{"compound": "trigonal Pb₂Hg₂Se₃Te", "space_group": "P3m1, No. 156", "method": "hybrid DFT (HSE06)", "calculated electronic band gap [eV]": 0.64}
{"compound": "YTeI", "space_group": "P4/nmm", "method": "vdW-DF-C09", "calculated electronic band gap [eV]": 0.76}
{"compound": "monoclinic Si", "space_group": "C2/m, No. 12", "system": "+1.5% biaxial strain in the (001) plane", "method": "DFT (PBEsol)", "remark": "doubtful: the gap is so narrow that the bands may be crossed or inverted", "calculated electronic band gap [eV]": 0.03, "experimental value": "unstrained Si (α): band gap = 1.1 eV"}
{"compound": "NiAs-type RhBi", "method": "PBEsol+DMFT", "calculated electronic band gap [eV]": 0.00, "experimental value": "band gap = 0 eV (B8_1, a metal, no gap)"}
{"compound": "tetragonal Ba₂CdWO₆", "space_group": "I4/m, No. 87", "system": "at 6 GPa", "method": "DFT (r2SCAN)", "calculated electronic band gap [eV]": 3.53}
{"compound": "hexagonal ZrNbTiN₃", "space_group": "P6₃22, No. 182", "method": "HISS", "calculated electronic band gap [eV]": 0.00}
{"compound": "triclinic AgGaP₂Se₅S", "space_group": "P1, No. 1", "method": "RS-DDH", "calculated electronic band gap [eV]": 1.54}
{"compound": "cubic Hf₃N₄", "space_group": "I4̄3d, No. 220", "method": "hybrid DFT (HSE06)", "calculated electronic band gap [eV]": 1.95, "experimental value": "band gap = 2.05 eV (soft X-ray absorption and emission spectroscopy)"}
{"compound": "ZnIn2", "space_group": "I4/mcm", "system": "on the lattice of AgIn2", "method": "hybrid DFT (HSE06)", "calculated electronic band gap [eV]": 0.00}
{"compound": "tetragonal MnPd₅P", "space_group": "P4/mmm, No. 123", "method": "HSE12", "calculated electronic band gap [eV]": 0.00}
{"compound": "tetragonal SrMoIr", "space_group": "P4/nmm, No. 129", "method": "hybrid DFT (HSE06)", "calculated electronic band gap [eV]": 0.00}
{"compound": "monoclinic HfPt", "space_group": "P2₁/m, No. 11", "method": "WC", "calculated electronic band gap [eV]": 0.00}
{"compound": "Ga3BP4", "space_group": "R3m", "method": "hybrid DFT (HSE06)", "calculated electronic band gap [eV]": 1.54}
{"compound": "SiP", "space_group": "R3m", "system": "+2% uniaxial strain along [1-100]", "method": "HSE06+D3(BJ)", "calculated electronic band gap [eV]": 0.60, "experimental value": "unstrained SiP (Cmc21): band gap = 1.71 eV"}
{"compound": "monoclinic Cs₂NaInBr₄", "space_group": "P2/m, No. 10", "method": "TPSSh", "calculated electronic band gap [eV]": 3.63}
{"compound": "Au2AgIn2Sn", "space_group": "P-4m2", "system": "-1.5% biaxial strain in the (001) plane", "method": "HSE12s", "calculated electronic band gap [eV]": 0.00}
{"compound": "Ga3Al2Bi3Sb2", "space_group": "C2", "system": "+1.6% biaxial strain in the (001) plane", "method": "hybrid DFT (HSE06)", "calculated electronic band gap [eV]": 0.00}
{"compound": "monoclinic Ga₂Se₂S₃", "space_group": "C2/m, No. 12", "method": "r2SCAN0", "calculated electronic band gap [eV]": 2.53}
{"compound": "trigonal CuAsSe", "space_group": "P3̄m1, No. 164", "method": "HISS+SOC", "calculated electronic band gap [eV]": 0.00}
{"compound": "tetragonal Li₂CdPbO₄", "space_group": "I4̄2m, No. 121", "method": "r2SCANh", "calculated electronic band gap [eV]": 1.99}
{"compound": "Sn4PbGeSi2", "space_group": "Cm", "system": "+3% biaxial strain in the (001) plane, other dimensions held", "method": "hybrid DFT (HSE06)", "calculated electronic band gap [eV]": 0.00}
{"compound": "CsBrF2", "space_group": "Pnnm", "system": "+1.5% biaxial strain in the (010) plane", "method": "evGW0@r2SCAN", "calculated electronic band gap [eV]": 8.18}
{"compound": "Cu3Au-type Pt₃In", "system": "+3.6% uniaxial strain along [001]", "method": "DFT (PBEsol)", "calculated electronic band gap [eV]": 0.00, "experimental value": "unstrained Pt3In (Cu3Au type, Pm-3m): band gap = 0 eV (a metal, no gap)"}
{"compound": "ZnHgTi2O6", "space_group": "R3", "method": "CAM-B3LYP", "calculated electronic band gap [eV]": 7.13}
{"compound": "rhombohedral Ga₃AlP₄", "space_group": "R3m, No. 160", "method": "hybrid DFT (HSE06)", "calculated electronic band gap [eV]": 2.26}
{"compound": "orthorhombic Nb₄PdAg", "space_group": "Cmmm, No. 65", "system": "on the lattice of Zr4PdAg", "method": "HISS+SOC", "calculated electronic band gap [eV]": 0.00}
{"compound": "tetragonal HfV₂CN₂", "space_group": "I4mm, No. 107", "method": "hybrid DFT (HSE06)", "calculated electronic band gap [eV]": 0.00}
{"compound": "orthorhombic Li₄CuNI₂", "space_group": "Immm, No. 71", "method": "DD-r2SCANH", "calculated electronic band gap [eV]": 3.18}
{"compound": "rhombohedral Ca₂LaNbO₆", "space_group": "R3, No. 146", "method": "DFT (PBEsol)", "calculated electronic band gap [eV]": 3.78}
{"compound": "beta-RbSiH₃", "method": "r2SCAN+SOC", "calculated electronic band gap [eV]": 2.29}
{"compound": "monoclinic ZrScRh₁₀", "space_group": "C2/m, No. 12", "system": "-0.75% uniaxial strain along [100]", "method": "hybrid DFT (HSE06)", "calculated electronic band gap [eV]": 0.00}
{"compound": "orthorhombic TaZr₂", "space_group": "Cmmm, No. 65", "system": "on the lattice of TaNb2", "method": "DFT (PBEsol)", "calculated electronic band gap [eV]": 0.00}